Computed values

TaMnO4 (space group P-1), temperature: 300 / Boltzmann equation in the hybrid HSE06 (remark: without scattering by spins) / HSE06-BTE ⟨κl⟩ at 300 K 7.83 W/m-K / κL along the lowest-κ direction at 300 K (HSE06, BTE) 4.56 W/m-K / max-to-min anisotropy ratio of the phonon thermal conductivity at 300 K from HSE06 BTE calculations 2.31
InZn3AgS5 (space group P1), temperature: 300 / Boltzmann equation in the hybrid HSE06 / HSE06-BTE ⟨κl⟩ at 300 K 4.67 W/m-K / κL along the lowest-κ direction at 300 K (HSE06, BTE) 4.27 W/m-K / max-to-min anisotropy ratio of the phonon thermal conductivity at 300 K from HSE06 BTE calculations 1.23 / average fractional linewidth Γ/ω at T = 300 K from the HSE06 phonon BTE 1.85 % / proportion of lattice thermal conductivity due to interband phonon tunnelling at 300 K (Boltzmann transport, HSE06) 3.33 %
V2CdCeO8 (space group I-4m2), temperature: 300 / Boltzmann equation in the hybrid HSE06 / HSE06-BTE ⟨κl⟩ at 300 K 2.78 W/m-K / κL along the lowest-κ direction at 300 K (HSE06, BTE) 2.67 W/m-K / max-to-min anisotropy ratio of the phonon thermal conductivity at 300 K from HSE06 BTE calculations 1.12 / average fractional linewidth Γ/ω at T = 300 K from the HSE06 phonon BTE 3.52 % / proportion of lattice thermal conductivity due to interband phonon tunnelling at 300 K (Boltzmann transport, HSE06) 15.65 %
Al4CaO7 (space group C2/c), temperature: 300 / Boltzmann equation in the hybrid HSE06 / HSE06-BTE ⟨κl⟩ at 300 K 9.79 W/m-K / κL along the lowest-κ direction at 300 K (HSE06, BTE) 8.21 W/m-K / max-to-min anisotropy ratio of the phonon thermal conductivity at 300 K from HSE06 BTE calculations 1.49 / average fractional linewidth Γ/ω at T = 300 K from the HSE06 phonon BTE 1.19 % / proportion of lattice thermal conductivity due to interband phonon tunnelling at 300 K (Boltzmann transport, HSE06) 7.15 %
hexagonal GaYO3 (space group P6_3cm), temperature: 300 / Boltzmann equation in the hybrid HSE06 / HSE06-BTE ⟨κl⟩ at 300 K 10.32 W/m-K / κL along the lowest-κ direction at 300 K (HSE06, BTE) 8.75 W/m-K / max-to-min anisotropy ratio of the phonon thermal conductivity at 300 K from HSE06 BTE calculations 1.54 / average fractional linewidth Γ/ω at T = 300 K from the HSE06 phonon BTE 2.99 % / proportion of lattice thermal conductivity due to interband phonon tunnelling at 300 K (Boltzmann transport, HSE06) 7.87 %
Sb8Te9 (space group R-3m) / Boltzmann equation in the hybrid HSE06+D3 (remark: without scattering by electrons) / HSE06-BTE ⟨κl⟩ at 300 K 1.96 W/m-K
SnZn2GeP4 (space group I-4), temperature: 300, grain: 2 / Boltzmann equation in the hybrid HSE06 / HSE06-BTE ⟨κl⟩ at 300 K 33.00 W/m-K / κL along the lowest-κ direction at 300 K (HSE06, BTE) 33.00 W/m-K / max-to-min anisotropy ratio of the phonon thermal conductivity at 300 K from HSE06 BTE calculations 1.00 / average fractional linewidth Γ/ω at T = 300 K from the HSE06 phonon BTE 0.64 % / proportion of lattice thermal conductivity due to interband phonon tunnelling at 300 K (Boltzmann transport, HSE06) 0.24 % / direction-averaged κL for 2 nm grains at 300 K from the HSE06 phonon BTE 0.847 W/m-K
GaInAg2Te2Se2 (space group C2), temperature: 300 / Boltzmann equation in the hybrid HSE06 / HSE06-BTE ⟨κl⟩ at 300 K 0.92 W/m-K / κL along the lowest-κ direction at 300 K (HSE06, BTE) 0.83 W/m-K / max-to-min anisotropy ratio of the phonon thermal conductivity at 300 K from HSE06 BTE calculations 1.24 / average fractional linewidth Γ/ω at T = 300 K from the HSE06 phonon BTE 5.42 % / proportion of lattice thermal conductivity due to interband phonon tunnelling at 300 K (Boltzmann transport, HSE06) 10.24 %
ilmenite-type ZnGeO3 (space group R-3), temperature: 300 / Boltzmann equation in the hybrid HSE06 / HSE06-BTE ⟨κl⟩ at 300 K 8.87 W/m-K / κL along the lowest-κ direction at 300 K (HSE06, BTE) 6.43 W/m-K / max-to-min anisotropy ratio of the phonon thermal conductivity at 300 K from HSE06 BTE calculations 1.57 / average fractional linewidth Γ/ω at T = 300 K from the HSE06 phonon BTE 1.86 % / proportion of lattice thermal conductivity due to interband phonon tunnelling at 300 K (Boltzmann transport, HSE06) 4.28 %
Au2GeO3 (space group Cmc2_1), temperature: 300 / Boltzmann equation in the hybrid HSE06 / HSE06-BTE ⟨κl⟩ at 300 K 4.83 W/m-K / κL along the lowest-κ direction at 300 K (HSE06, BTE) 4.52 W/m-K / max-to-min anisotropy ratio of the phonon thermal conductivity at 300 K from HSE06 BTE calculations 1.19 / average fractional linewidth Γ/ω at T = 300 K from the HSE06 phonon BTE 2.32 % / proportion of lattice thermal conductivity due to interband phonon tunnelling at 300 K (Boltzmann transport, HSE06) 2.90 %
MgO (space group Fm-3m), temperature: 300 / Boltzmann equation in the hybrid HSE06 / HSE06-BTE ⟨κl⟩ at 300 K 54.32 W/m-K / κL along the lowest-κ direction at 300 K (HSE06, BTE) 54.32 W/m-K / max-to-min anisotropy ratio of the phonon thermal conductivity at 300 K from HSE06 BTE calculations 1.00 / average fractional linewidth Γ/ω at T = 300 K from the HSE06 phonon BTE 0.80 % / proportion of lattice thermal conductivity due to interband phonon tunnelling at 300 K (Boltzmann transport, HSE06) 0.43 % [expt.: thermal conductivity = 60 W/(m K) (295 K)]
cubic spinel Ga2ZnO4, temperature: 300, grain: 10 / Boltzmann equation in the hybrid HSE06 / HSE06-BTE ⟨κl⟩ at 300 K 23.42 W/m-K / κL along the lowest-κ direction at 300 K (HSE06, BTE) 23.42 W/m-K / max-to-min anisotropy ratio of the phonon thermal conductivity at 300 K from HSE06 BTE calculations 1.00 / average fractional linewidth Γ/ω at T = 300 K from the HSE06 phonon BTE 1.59 % / proportion of lattice thermal conductivity due to interband phonon tunnelling at 300 K (Boltzmann transport, HSE06) 3.14 % / direction-averaged κL for 10 nm grains at 300 K from the HSE06 phonon BTE 3.76 W/m-K [expt.: thermal conductivity = 22.1 W/(m K) (single crystal, 295 K, laser flash diffusivity)]
IrIn6O12 (space group R-3), temperature: 300 / Boltzmann equation in the hybrid HSE06 (remark: without scattering by spins) / HSE06-BTE ⟨κl⟩ at 300 K 3.59 W/m-K / κL along the lowest-κ direction at 300 K (HSE06, BTE) 3.20 W/m-K / max-to-min anisotropy ratio of the phonon thermal conductivity at 300 K from HSE06 BTE calculations 1.37
MgNaSb (space group P4/nmm), temperature: 300 / Boltzmann equation in the hybrid HSE06 / HSE06-BTE ⟨κl⟩ at 300 K 2.25 W/m-K / κL along the lowest-κ direction at 300 K (HSE06, BTE) 1.51 W/m-K / max-to-min anisotropy ratio of the phonon thermal conductivity at 300 K from HSE06 BTE calculations 1.73 / average fractional linewidth Γ/ω at T = 300 K from the HSE06 phonon BTE 3.92 % / proportion of lattice thermal conductivity due to interband phonon tunnelling at 300 K (Boltzmann transport, HSE06) 4.23 %
Zn2CdMg2Te5 (space group I-4m2), temperature: 300 / Boltzmann equation in the hybrid HSE06 / HSE06-BTE ⟨κl⟩ at 300 K 6.47 W/m-K / κL along the lowest-κ direction at 300 K (HSE06, BTE) 4.41 W/m-K / max-to-min anisotropy ratio of the phonon thermal conductivity at 300 K from HSE06 BTE calculations 1.70 / average fractional linewidth Γ/ω at T = 300 K from the HSE06 phonon BTE 1.12 % / proportion of lattice thermal conductivity due to interband phonon tunnelling at 300 K (Boltzmann transport, HSE06) 1.38 %
Sn2ZnCdAs4 (space group I-4), temperature: 300 / Boltzmann equation in the hybrid HSE06+D3 / HSE06-BTE ⟨κl⟩ at 300 K 11.35 W/m-K / κL along the lowest-κ direction at 300 K (HSE06, BTE) 11.15 W/m-K / max-to-min anisotropy ratio of the phonon thermal conductivity at 300 K from HSE06 BTE calculations 1.03 / average fractional linewidth Γ/ω at T = 300 K from the HSE06 phonon BTE 1.12 % / proportion of lattice thermal conductivity due to interband phonon tunnelling at 300 K (Boltzmann transport, HSE06) 0.84 %